DFT results

Task: estimate the HSE06+D3 result for TeO2 in Ima2, no. 46 (remark: doubtful).
Answer: directionally averaged hole effective mass (harmonic mean) 1.897 m₀

Task: estimate the GGA-PBEsol result for wolframite InTaO4 in P2/c, no. 13 ((010) plane strained biaxially by +1%) (remark: doubtful).
Answer: directionally averaged hole effective mass (harmonic mean) 1.978 m₀

Q: What does HSE06+D3 give for CF4 in Cmc2_1, no. 36 (under an applied pressure of 1 GPa) (remark: doubtful)?
A: The directionally averaged hole effective mass (harmonic mean) is 7.835 m₀.

Q: What does rSCAN give for InAl3P3Sb in Pmm2 (+1% uniaxial strain along [001]) (remark: doubtful)?
A: The directionally averaged hole effective mass (harmonic mean) is 0.284 m₀.

Task: estimate the r2SCAN meta-GGA result for ZnSnAsP in I2_12_12_1, no. 24.
Answer: directionally averaged hole effective mass (harmonic mean) 0.138 m₀

Task: estimate the mBJ result for ordered Ba0.25Ca0.75Te in Cmmm, no. 65.
Answer: directionally averaged hole effective mass (harmonic mean) 0.423 m₀

Task: estimate the OFR2 result for La2CAt2 in P-3m1.
Answer: directionally averaged hole effective mass (harmonic mean) 1.691 m₀

Task: estimate the GGA-PBEsol result for CsRbVF2Br4 in I-4m2.
Answer: directionally averaged hole effective mass (harmonic mean) 3.607 m₀ and highest spin magnetic moment among all atomic sites 0.947 Bohr magnetons

Task: estimate the r²SCAN+D4 result for C11H24Cl6Ga2Te2 in P-1, no. 2 (under an applied pressure of 1 GPa).
Answer: directionally averaged hole effective mass (harmonic mean) 5.538 m₀

As measured, CsPbBr3 (Pnma) has a hole mass of 0.24 m_e (single crystal, angle-resolved photoelectron spectroscopy).
Q: What does DFT-LDA give for cubic CsPbBr3?
A: The directionally averaged hole effective mass (harmonic mean) is 0.106 m₀.

Task: estimate the MS1 result for BaSrTiS4 in P2_1/m, no. 11.
Answer: directionally averaged hole effective mass (harmonic mean) 1.189 m₀

Task: estimate the r2SCAN meta-GGA result for ZnGaF5 in Immm, no. 71 (under uniaxial strain of -3% in the [100] direction).
Answer: directionally averaged hole effective mass (harmonic mean) 1.812 m₀ and uniaxial stress (tension positive) -7.734 GPa

Task: estimate the r2SCAN meta-GGA result for Al6P4SbAs in C222, no. 21.
Answer: directionally averaged hole effective mass (harmonic mean) 0.319 m₀, G_VRH 46.30 GPa, VRH-averaged elastic modulus E 116.6 GPa, VRH Poisson's ratio 0.259 and Vickers hardness (empirical model) 6.991 GPa

Task: estimate the MS1 result for ordered Cd0.25Mg0.5Zn0.25Te in Pmm2, no. 25.
Answer: directionally averaged hole effective mass (harmonic mean) 0.326 m₀

Task: estimate the GGA-PBEsol result for Rb2MoOCl5 in I4mm, no. 107 (ε_biax = +2% in the (110) plane, all other strains zero) (remark: doubtful).
Answer: directionally averaged hole effective mass (harmonic mean) 2.237 m₀

Q: What does MGGAC give for C8H6Se2 in P21/c (at 4 GPa)?
A: The directionally averaged hole effective mass (harmonic mean) is 1.619 m₀.

Task: estimate the r2SCAN meta-GGA result for Sc2C3N6 in R-3c, no. 167 (under an applied pressure of 10 GPa).
Answer: directionally averaged hole effective mass (harmonic mean) 0.922 m₀

Q: What does r2SCAN meta-GGA give for Rb2K2CdBi2 in R-3m, no. 166 (ε_biax = +2% in the (10-10) plane, all other strains zero) (remark: doubtful)?
A: The directionally averaged hole effective mass (harmonic mean) is 1.328 m₀.

Task: estimate the r2SCAN meta-GGA result for CsRbNiBr5 in Imm2, no. 44.
Answer: directionally averaged hole effective mass (harmonic mean) 1.391 m₀ and highest spin magnetic moment among all atomic sites 0.892 Bohr magnetons

Task: estimate the GGA-PBEsol result for Mg6SSeTe4 in P3m1.
Answer: directionally averaged hole effective mass (harmonic mean) 0.552 m₀

Q: What does r²SCAN+rVV10 give for C10H14O4Ni in P-1, no. 2 (remark: doubtful)?
A: The directionally averaged hole effective mass (harmonic mean) is 2.591 m₀.

Task: estimate the r2SCAN meta-GGA result for CaMgSn2O6 in Pmn2_1, no. 31 (lattice fixed to that of CaMgTi2O6) (remark: doubtful).
Answer: directionally averaged hole effective mass (harmonic mean) 2.390 m₀

Q: What does rev-vdW-DF2 give for BI3 in P6_3/m, no. 176 (under an applied pressure of 2 GPa) (remark: doubtful)?
A: The directionally averaged hole effective mass (harmonic mean) is 1.093 m₀.

Q: What does HSE06+D3 give for C7H3F2As in P2_1/m, no. 11 (under an applied pressure of 4 GPa) (remark: doubtful)?
A: The directionally averaged hole effective mass (harmonic mean) is 1.895 m₀.